Calculated properties

DFT (PBEsol) predicts that the hexagonal AuIn₃Ni₂Y₃(10-10) surface [#189] (slab thickness = 13.0 Å) has a surface energy of 1.47 J/m2. r²SCAN+rVV10 gives orthorhombic Bi₂Fe₄O₉ [#55] (remark: not the ground state) a largest spin moment on one atom of 4.079 μB. Experiment gives Bi2Fe4O9 (Pbam) an ordered moment of 3.73 μB (single crystal, for Fe, 15 K, single-crystal neutron diffraction). r²SCAN+D3(BJ) predicts that Al-site Ga (Ga_Al) in cubic Laves phase Al₂La [#227] (substitution level 1/16) has a density of states within about 0.4 eV of the Fermi level of 0.549 states/eV per atom. r2SCAN meta-GGA gives rhombohedral As₃H₄MnNS₆ [#146] a lattice constant a of 9.263 Å and a lattice constant c of 11.11 Å. Experiment gives it a = 9.187, c = 10.854 Å (93 K, diffraction).